Simulation summary

LiSr3AlSb2Se2 (P2/m) was studied in r2SCANh, where its V/N equals 29.2 A^3/atom.

Within r2SCAN+U, Li2FeAlO4 (Pc) is found to have a V/N of 10.6 A^3/atom.

Within r2SCAN, V3Mo2Re4N8 (Pmn2_1) is found to have a V/N of 10.2 A^3/atom.

NaCl-type ScP was studied in r2SCAN+rVV10, where its V/N equals 18.7 A^3/atom. Experiment gives it a volume of 18.74 Å³/atom (diffraction).

Within r2SCAN, Ac2Pd6Si (P4mm) is found to have a V/N of 19.7 A^3/atom.

Within r2SCAN, Li8Sr2Al2Sb2Se5 (R-3m) is found to have a V/N of 22.6 A^3/atom.

Within r2SCAN+rVV10, CsRbAgTeBr (Cmc2_1) is found to have a V/N of 39.0 A^3/atom.

K3NaLa4O8 (Pmm2) was studied in r2SCAN, where its V/N equals 18.2 A^3/atom.

InSiAsO6 (P-31c) was studied in HSE06, where its V/N equals 9.9 A^3/atom.

CaCd(O2)2 (P2_1/c) was studied in r2SCAN, where its V/N equals 12.8 A^3/atom.

PbIn2O4 (Pnma) was studied in r2SCAN+rVV10, where its V/N equals 13.4 A^3/atom.

Within HSE06, Mn11ScGe11O33(BO3) (P1) is found to have a V/N of 11.8 A^3/atom.

Y2CBr2 (R-3m) was studied in rev-vdW-DF2, where its V/N equals 23.6 A^3/atom.

Within r2SCAN+rVV10, K2ZnZrSe4 (Fddd) is found to have a V/N of 30.4 A^3/atom.

Within HSE06+D3, AsP3S6 (P2_1/m) is found to have a V/N of 24.2 A^3/atom.

Within r2SCAN+rVV10, BiTcO5 (P-1) is found to have a V/N of 15.7 A^3/atom.

Within r2SCAN, La5Si3 (P63/mcm) is found to have a V/N of 30.2 A^3/atom. As measured, La5Si3 (I4/mcm) has a volume of 28.05 Å³/atom (diffraction).

Within r2SCAN, CeThSb2 (R-3m) is found to have a V/N of 33.2 A^3/atom.

Within r2SCAN, Ti16IrPt15Ge16 (I-43m) is found to have a V/N of 17.5 A^3/atom.

NbS (I4_1md) was studied in r2SCAN+rVV10, where its V/N equals 15.5 A^3/atom. When NbS (P-6m2) is measured, the volume is 15.55 Å³/atom (diffraction).

Sc2Ti6TaN11 (P-1) was studied in r2SCAN, where its V/N equals 10.8 A^3/atom.

Within HSE06, Mg7Ni4V4O17 (P1) is found to have a V/N of 9.8 A^3/atom.

Within r2SCAN, MoHgB (Imma) is found to have a V/N of 14.4 A^3/atom.

Na6MgCd8Al8P16 (P1) was studied in r2SCAN, where its V/N equals 21.2 A^3/atom.